First-principles data

compound & symmetry & case & functional & remark & theoretical E$_{g}$ [eV] & experiment \\
\hline
ZrWO5 & Pm & - & PBE0@PBE & - & 3.02 & - \\
GeSiCSn & Pmm2 & at 12 GPa & rev-vdW-DF2 & - & 0.00 & - \\
SnCdS2 & - & sheet & rSCAN & - & 2.08 & - \\
CrMoN$_{2}$ & #166 & - & DFT-LDA & not the ground state & 0.00 & - \\
BiSb$_{3}$S$_{6}$ & - & two-dimensional structure, +0.5% uniaxial strain in its plane, at right angles to a shortest lattice vector & DFT-LDA & - & 1.43 & - \\
Tl$_{2}$InGaSe$_{4}$ & #121 & +1.5% uniaxial strain along [001] & HSE06@PBE & - & 1.21 & - \\
SrZn$_{2}$P$_{2}$ & #164 & +4.5% shear strain between [11-20] and [0001] & DFT-LDA & - & 0.66 & unstrained SrZn2P2 (P-3m1): band gap = 1.7 eV (powder, diffuse reflectance) \\
SnReS$_{2}$Se$_{2}$ & - & two-dimensional structure & GGA-PBEsol & - & 0.00 & - \\
SrAl$_{2}$TiO$_{6}$ & #155 & - & r²SCAN & - & 2.12 & - \\
Ge$_{2}$SbPO & #8 & -2.25% biaxial strain in the (100) plane, other dimensions held & HSE & - & 0.00 & - \\
S & P3221 & at 3 GPa & DFT-LDA & - & 0.81 & S (Fddd) at ambient pressure: band gap = 2.65 eV (direct) \\
In$_{2}$GaAlSb$_{4}$ & #160 & - & GGA-PBE & - & 0.00 & - \\
B1 CsI & - & - & r²SCAN & - & 4.46 & CsI (B2 (CsCl type), Pm-3m): band gap = 6.4 eV (at zero pressure) \\
Hf$_{2}$CN & #123 & at 8 GPa & GGA-PBE & - & 0.00 & - \\
Na$_{3}$PS$_{4}$ & #217 & - & HSE06@PBE & - & 3.34 & Na3PS4 (P-421c): band gap = 4.05 eV (powder, UV-vis diffuse reflectance) \\
rhombohedral BiFeO$_{3}$ & - & - & GGA-PBE & - & 1.04 & - \\
CdMgAsCl & P3m1 & - & HSE & - & 0.36 & - \\
CsGaS2-mC16 & C2/c & +1% uniaxial strain along [010] & HSE06@PBE & - & 4.02 & - \\
brannerite-type ZnV$_{2}$O$_{6}$ & #12 & -3.6% uniaxial strain along [010] & B3LYP & - & 4.12 & unstrained ZnV2O6 (C2/m): band gap = 2.09 eV (powder, diffuse reflectance) \\
rhombohedral Bi$_{2}$Se$_{3}$ & #166 & at 6 GPa & PBE+D3 & doubtful: so small a gap may close between the k-points & 0.08 & Bi2Se3 (tetradymite, R-3m) at ambient pressure: band gap = 0.27 eV (298 K) \\
K$_{2}$SeO & #187 & - & HSE & - & 1.67 & - \\
HfVO4 & I-4m2 & - & r²SCAN & - & 0.00 & - \\
Na$_{2}$Mg$_{2}$CS & #99 & - & GGA-PBE & - & 0.69 & - \\
RuPdGe$_{2}$ & #31 & -0.75% biaxial strain in the (100) plane & GGA-PBE & - & 0.00 & - \\
Na$_{2}$LiS$_{3}$ & #38 & -2% biaxial strain in the (001) plane & GGA-PBE & - & 0.49 & - \\
Ba$_{2}$PbAs$_{2}$ & #36 & - & HSE06@PBE & - & 0.45 & - \\
Ga2Al2AsP3 & Fmm2 & +1% uniaxial strain along [010] & GW (G0W0 from PBE) & - & 1.95 & - \\
YScO3 & R32 & - & r2SCAN+rVV10 & - & 4.98 & YScO3 (phase not stated): band gap = 5.8 eV (film, co-sputtered on Ge) \\
InN & #216 & - & LAK & doubtful: so small a gap may close between the k-points & 0.06 & band gap = 0.61 eV (zincblende, direct) \\
In$_{2}$PSb & #115 & on the lattice of In2AsSb & HSE & - & 0.26 & - \\
CaF$_{2}$ & #136 & +2.4% biaxial strain in the (001) plane & HSE06@PBE & - & 8.87 & unstrained CaF2 (fluorite, Fm-3m): band gap = 12.2 eV (low temperature) \\
NbAsI & #156 & - & r²SCAN & - & 0.00 & - \\